Simulation summary

Within optB88-vdW, V2CSn MAX phase (P63/mmc) (remark: doubtful: it includes the strain energy of another functional's geometry) is found to have a formation energy per atom of -0.4 eV atom⁻¹.
MnZnMo2O8 (P2) (1 + 1 superlattice) was studied in SevenNet-0 (machine-learned potential), where its average volume per atom equals 12 Å³ per atom.
Within DFT-r2SCAN, ordered Mo1.5W1.5Si (R-3) (superlattice with a 2 + 2 repeat) is found to have a DOS within ~0.4 eV of EF of 0.434 states/eV per atom.
MoTaC2 (P-6m2) (superlattice with a 4 + 4 repeat) was studied in optB88-vdW (remark: doubtful: it includes the strain energy of another functional's geometry), where its formation energy per atom equals -0.3 eV atom⁻¹.
InZnAsSe (R3m) was studied in DFT-r2SCAN, where its formation energy per atom equals -0.6 eV atom⁻¹.
TiHfN (P2/m) was studied in DFT-PBEsol, where its calculated electronic band gap equals 0.0 eV.
As measured, PtGe2 (Pnnm) has a volume of 17.39 Å³/atom (diffraction). PtGe2 (Pnnm) was studied in DFT-PBEsol, where its average volume per atom equals 17 Å³ per atom.
InAlSe3 (R3m) was studied in r²SCAN+D3(BJ), where its average volume per atom equals 25 Å³ per atom.
BiSc3SbTe (P2/c) (superlattice with a 2 + 2 repeat) was studied in PET-OMAD-S (machine-learned potential), where its GH equals 38.61 GPa, its Young's modulus E in the Hill approximation equals 97.96 GPa, its νH equals 0.269, its longitudinal sound speed in the polycrystalline material equals 4.309 km/s, its vt (polycrystal) equals 2.424 km/s and its Debye temperature (elastic) equals 274.7 K.
Within DFT-PBEsol, PbSrH2O2ClBr (P3m1) (superlattice with a 1 + 1 repeat) is found to have a bulk modulus K of 41 GPa.
Al2CuRuCo (P4mm) (superlattice with a 1 + 1 repeat) was studied in DFT-HSE06, where its DOS within ~0.4 eV of EF equals 0.471 states/eV per atom.
SrNa2Se2 (P-3m1) was studied in DFT-PBEsol, where its hole conductivity effective mass (directional harmonic mean) equals 1.280 m_0.
SnIn2AgSr (I4mm) was studied in WC, where its DOS within ~0.4 eV of EF equals 0.265 states/eV per atom.
Ni3Cu3C2 (R32) (superlattice with a 1 + 1 repeat) was studied in TM (remark: doubtful: the average over energy may be far from the value at the Fermi level itself, and can even change the other way), where its DOS within ~0.4 eV of EF equals 0.362 states/eV per atom.
Within DFT-PBEsol, a nanosheet of ordered Sn0.5Ge0.5Te (remark: doubtful) is found to have an electron affinity χ of 4.4 eV.
Within MACE-MPA-0 (machine-learned potential), YSrO2I (I4mm) is found to have a formation energy per atom of -2.9 eV atom⁻¹.
ordered NaSrZn0.5Hg0.5Bi (P-4m2) (superlattice with a 3 + 3 repeat) was studied in DFT-HSE06, where its mass per unit volume equals 6.132 g/cm3, its average nearest-neighbour interatomic distance equals 3.410 Å, its cell parameter a equals 5.574 Å, its c equals 23.66 Å, its mean Hg–neighbor distance (8 nearest neighbors) equals 3.422 Å and its mean Zn–neighbor distance (8 nearest neighbors) equals 3.406 Å.
Within PBE0@PBE, a sheet of HfSSe (two layers, turned 180°, Se over Hf) is found to have a calculated electronic band gap of 2.3 eV.
ordered K0.5Na0.5CuSe (P-3m1) was studied in DFT-r2SCAN, where its Debye temperature (elastic) equals 280.4 K.
Within HSE12s, AlSn2Ni2 (P-3m1) is found to have an average volume per atom of 16 Å³ per atom.
NbGaSrBaO6 (R-3m) (superlattice with a 2 + 2 repeat) was studied in N12, where its formation energy per atom equals -2.7 eV atom⁻¹.
Within DFT-HSE06, ordered Cu2Sn0.5Ge0.5STe2 (Pmn21) (superlattice with a 2 + 2 repeat) is found to have a calculated electronic band gap of 0.0 eV.
Within SCAN, ordered Na0.5Li0.5TaO3 (R3) (superlattice with a 1 + 1 repeat) is found to have a formation energy per atom of -2.9 eV atom⁻¹.
ordered Hf0.5Zr0.5TiGe (P21/m) (superlattice with a 2 + 2 repeat) was studied in DFT-r2SCAN, where its mass per unit volume equals 7.905 g/cm3, its average nearest-neighbour interatomic distance equals 2.726 Å, its cell parameter a equals 7.380 Å, its lattice parameter b equals 3.812 Å, its c equals 7.626 Å and its ∠(a, c) of the conventional cell equals 90.01 deg.